Computed values

With PBE+D3(BJ), we obtain for P_Al^{0} in B3 AlP (32-atom cell) a calculated largest energy gap near the Fermi level of 1.023 eV and a calculated energy of the lowest unoccupied state relative to the highest occupied state of 0.027 eV. Experiment gives undoped AlP (zincblende, F-43m) a band gap of 2.45 eV (298 K, indirect).
With B3LYP, we obtain for V_C^{0} (site 2 of 2) in HfC (No. 186) (32-atom cell) (remark: doubtful: the moment doesn't fit the electron count, so bands are partly filled on this k-mesh) a calculated largest energy gap near the Fermi level of 1.298 eV, a calculated energy of the lowest unoccupied state relative to the highest occupied state of 0.000 eV, a total spin magnetic moment of the cell of 0.502 μ_B and a max. atomic spin moment m_s of 0.047 μ_B.
Calculations on In_Cd (site 2 of 2) in Cd2MnS3 (No. 156) (25% In) with DFT-HSE06 (remark: not the ground state; doubtful: the moment doesn't fit the electron count, so bands are partly filled on this k-mesh) yield a calculated largest energy gap near the Fermi level of 0.264 eV, a calculated energy of the lowest unoccupied state relative to the highest occupied state of 0.000 eV, a total spin magnetic moment of the cell of 9.125 μ_B and a max. atomic spin moment m_s of 4.511 μ_B.
Calculations on a neutral Ga vacancy (site 2 of 4) in Ga2AlPAs2 (Pm) (24-atom cell) with DFT-PBEsol yield a calculated largest energy gap near the Fermi level of 0.745 eV and a calculated energy of the lowest unoccupied state relative to the highest occupied state of 0.000 eV.
Calculations on V_O^{0} (site 2 of 2) in MgTa2O6 (No. 136) (36-atom cell) with PBE0@PBE yield a calculated largest energy gap near the Fermi level of 3.207 eV and a calculated energy of the lowest unoccupied state relative to the highest occupied state of 2.335 eV. Experimentally, undoped MgTa2O6 (P42/mnm) has a band gap of 4.28 eV (absorption edge in optical transmission).
Calculations on a neutral Ti vacancy in HfTiO4 (I-4m2) (30-atom cell) with DFT-PBE yield a calculated largest energy gap near the Fermi level of 2.501 eV and a calculated energy of the lowest unoccupied state relative to the highest occupied state of 0.081 eV. In the lab, HfTiO4 (orthorhombic, Pbcn) shows an optical gap of 3.42 eV (film, annealed, indirect allowed transition, XPS Hf:Ti 0.38:0.62, optical absorption).
Calculations on GaN (No. 36) (under -1.5% of biaxial strain in the (11-20) plane) with DFT (LDA) yield a calculated largest energy gap near the Fermi level of 2.189 eV and a calculated energy of the lowest unoccupied state relative to the highest occupied state of 2.189 eV. As measured, unstrained GaN (wurtzite, P63mc) has a band gap of 3.4 eV (optical).
With DFT (LDA), we obtain for WMoSe3S (P3m1) a calculated largest energy gap near the Fermi level of 0.682 eV and a calculated energy of the lowest unoccupied state relative to the highest occupied state of 0.682 eV.
With DFT-r2SCAN, we obtain for Mo_W in WO3 (No. 63) (1 in 8) (remark: doubtful: the cells may differ in a second way, such as a distortion that only some of them made, so their differences needn't come from the stated change) a calculated largest energy gap near the Fermi level of 1.604 eV and a calculated energy of the lowest unoccupied state relative to the highest occupied state of 1.604 eV. Measurements on undoped WO3 (phase not stated) find a band gap of 2.7 eV (indirect, approximate).
With DFT-HSE06, we obtain for SnGeP4O14 (P1) a calculated largest energy gap near the Fermi level of 5.839 eV and a calculated energy of the lowest unoccupied state relative to the highest occupied state of 5.839 eV.
With DFT-PBE, we obtain for a neutral As-on-In antisite (next to 4 P) in In3P2As (I-4m2) (30-atom cell) a calculated largest energy gap near the Fermi level of 0.428 eV and a calculated energy of the lowest unoccupied state relative to the highest occupied state of 0.428 eV.
Calculations on V_O^{0} (site 1 of 8) in Ag2Ta8O21 (No. 12) (31-atom cell) with HSE06@PBE yield a calculated largest energy gap near the Fermi level of 2.104 eV and a calculated energy of the lowest unoccupied state relative to the highest occupied state of 2.104 eV.
With HSEsol, we obtain for SnGe3Se8 (P-4) a calculated largest energy gap near the Fermi level of 2.209 eV and a calculated energy of the lowest unoccupied state relative to the highest occupied state of 2.209 eV.
Calculations on V_S^{0} (site 5 of 5) in W3MoS5Se3 (No. 8) (24-atom cell) with GFN1-xTB (tight binding) yield a calculated largest energy gap near the Fermi level of 0.342 eV and a calculated energy of the lowest unoccupied state relative to the highest occupied state of 0.342 eV.
With DFT-PBEsol, we obtain for Mn_Ga (site 3 of 5) in ordered In0.375Ga0.625N (No. 156) (1 in 15) (remark: doubtful: the moment doesn't fit the electron count, so bands are partly filled on this k-mesh) a calculated largest energy gap near the Fermi level of 0.206 eV and a calculated energy of the lowest unoccupied state relative to the highest occupied state of 0.000 eV.
Calculations on Ti_Sc (site 2 of 2) in Sc2InAlO6 (No. 146) (1 in 8) with DFT-PBEsol yield a calculated largest energy gap near the Fermi level of 3.737 eV and a calculated energy of the lowest unoccupied state relative to the highest occupied state of 0.000 eV.
Calculations on V_Ge^{0} in ordered Ge0.5Sn0.5O2 (No. 14) (36-atom cell) with DFT-HSE06 yield a calculated largest energy gap near the Fermi level of 1.021 eV, a calculated energy of the lowest unoccupied state relative to the highest occupied state of 0.982 eV, a total spin magnetic moment of the cell of 4 μ_B and a max. atomic spin moment m_s of 0.698 μ_B.
Calculations on Ba_K in K2CaC2O6 (No. 166) (1 in 8) with DFT-HSE06 yield a calculated largest energy gap near the Fermi level of 5.592 eV, a calculated energy of the lowest unoccupied state relative to the highest occupied state of 0.000 eV, a total spin magnetic moment of the cell of 1 μ_B and a max. atomic spin moment m_s of 0.012 μ_B.
With HSE06@PBE, we obtain for O_i^{0} in ordered MoS1.5Se0.5 (No. 156) (24-atom cell) a calculated largest energy gap near the Fermi level of 0.939 eV and a calculated energy of the lowest unoccupied state relative to the highest occupied state of 0.939 eV. In experiments on MoS1.5Se0.5 (alloy, P63/mmc), the optical gap is 1.79 eV (1 layer, photoluminescence).
With DFT-r2SCAN, we obtain for α-Si3N4 a calculated largest energy gap near the Fermi level of 5.271 eV and a calculated energy of the lowest unoccupied state relative to the highest occupied state of 5.271 eV. When it is measured, the optical gap is 5.6 eV (powder, diffuse reflectance edge).
With DFT-PBEsol, we obtain for Zn substituting for Al (site 1 of 2) in Al2TaNbO8 (Cm) (1 in 6) a calculated largest energy gap near the Fermi level of 3.319 eV and a calculated energy of the lowest unoccupied state relative to the highest occupied state of 0.229 eV.
With AM05, we obtain for P_As in AlAs (1 in 16) a calculated largest energy gap near the Fermi level of 1.430 eV and a calculated energy of the lowest unoccupied state relative to the highest occupied state of 1.430 eV. As measured, undoped AlAs (F-43m) has a band gap of 2.17 eV (300 K).
With HSE06@PBE, we obtain for MoSSe (No. 164) a calculated largest energy gap near the Fermi level of 1.089 eV and a calculated energy of the lowest unoccupied state relative to the highest occupied state of 1.089 eV. Experimentally, MoSSe (Janus 1H monolayer, P3m1) has an optical gap of 1.75 eV (monolayer, 77 K, photoluminescence).
With rev-vdW-DF2, we obtain for 2H-MoTe2 a calculated largest energy gap near the Fermi level of 0.696 eV and a calculated energy of the lowest unoccupied state relative to the highest occupied state of 0.696 eV. As measured, it has a band gap of 0.96 eV (2H (alpha), 77 K, scanning tunneling spectroscopy).
With DFT-PBE, we obtain for Ag_Mg in ordered Mg0.5Zn0.5O (No. 166) (1 in 7) a calculated largest energy gap near the Fermi level of 1.430 eV and a calculated energy of the lowest unoccupied state relative to the highest occupied state of 0.000 eV. As measured, Mg0.5Zn0.5O (alloy, P63mc) has a band gap of 4.5 eV (film).
Calculations on N_O (next to 4 Zn) in ordered Mg0.25Zn0.75O (No. 115) (1 in 16) with r2SCAN+rVV10 (remark: doubtful) yield a calculated largest energy gap near the Fermi level of 1.218 eV. Experimentally, Mg0.25Zn0.75O (alloy, P63mc) has a band gap of 3.83 eV (film, optical absorption).
Calculations on V_N^{0} (site 1 of 2) in phenacite-type Ge3N4 (28-atom cell) with optB86b-vdW yield a calculated largest energy gap near the Fermi level of 1.191 eV and a calculated energy of the lowest unoccupied state relative to the highest occupied state of 0.000 eV.
With PBE0, we obtain for N_O in calcite-type InBO3 (1 in 24) a calculated largest energy gap near the Fermi level of 4.017 eV, a calculated energy of the lowest unoccupied state relative to the highest occupied state of 4.017 eV, a total spin magnetic moment of the cell of 1 μ_B and a max. atomic spin moment m_s of 0.600 μ_B. Experimentally, undoped InBO3 (calcite type, R-3c) has a band gap of 5.3 eV (powder).
Calculations on V_N^{0} (site 4 of 8) in ordered Sn0.5Si2.5N4 (No. 6) (28-atom cell) with DFT-PBEsol (remark: doubtful) yield a calculated largest energy gap near the Fermi level of 0.710 eV.
Calculations on In substituting for Si in 3C-SiC (F-43m) (1 in 16) with DFT (LDA) yield a calculated largest energy gap near the Fermi level of 1.361 eV and a calculated energy of the lowest unoccupied state relative to the highest occupied state of 0.000 eV. When undoped SiC (cubic, F-43m) is measured, the band gap is 2.39 eV (300 K).
Calculations on ordered Al0.75In0.25As (No. 215) with DFT-PBE yield a calculated largest energy gap near the Fermi level of 1.157 eV and a calculated energy of the lowest unoccupied state relative to the highest occupied state of 1.157 eV.
Calculations on ordered Sc0.5In0.5N (No. 25) with DFT-HSE06 yield a calculated largest energy gap near the Fermi level of 2.522 eV and a calculated energy of the lowest unoccupied state relative to the highest occupied state of 2.522 eV.